Simulation summary

GFN1-xTB (tight binding) gives Sn (Pm-3n, #223) a mean atomic volume of 20 Å³/atom. Experimentally, Sn (I41/amd) has a volume of 27.05 Å³/atom (diffraction).

r2SCAN meta-GGA gives Ti4O5 (I4/m, #87) (+2% [001] uniaxial strain) a mean atomic volume of 10 Å³/atom.

CHGNet 0.3.0 (machine-learned potential) predicts that TaGa2O4 (Imma, #74) (remark: doubtful: it relaxed to a cell whose proportions differ from the given one's by over 8%) has a mean atomic volume of 16 Å³/atom.

PET-OMat-S (machine-learned potential) gives Nb2SnC MAX phase (P63/mmc) a mean atomic volume of 16 Å³/atom.

DFT (PBEsol) gives HgCd6Se5Te2 (R3m, #160) a mean atomic volume of 30 Å³/atom.

MACE-MPA-0 (machine-learned potential) predicts that Nb5Ge (P-62m, #189) has a mean atomic volume of 18 Å³/atom.

SevenNet-l3i5 (machine-learned potential) predicts that Sr4Ni3PdIn4 (Pm, #6) (-1% biaxial strain parallel to (010)) has a mean atomic volume of 24 Å³/atom.

optB88-vdW predicts that GeSb2Te4 (I-4m2, #119) has a mean atomic volume of 34 Å³/atom.

DFT (PBEsol) gives Cd2Sn2HgTe5 (P-1) (P-1 order with 56% unlike pairs) a mean atomic volume of 28 Å³/atom.

PET-OMAD-S (machine-learned potential) gives GeSn5N8 (F-43m, #216) a mean atomic volume of 13 Å³/atom.

r2SCAN+SOC gives SnSi4Ge4C (Cm) (+0.75% biaxial strain in the (100) plane) a mean atomic volume of 20 Å³/atom.

MACE-MPA-0 (machine-learned potential) predicts that Pb2TiTaO6 (P4/mmm) has a mean atomic volume of 13 Å³/atom.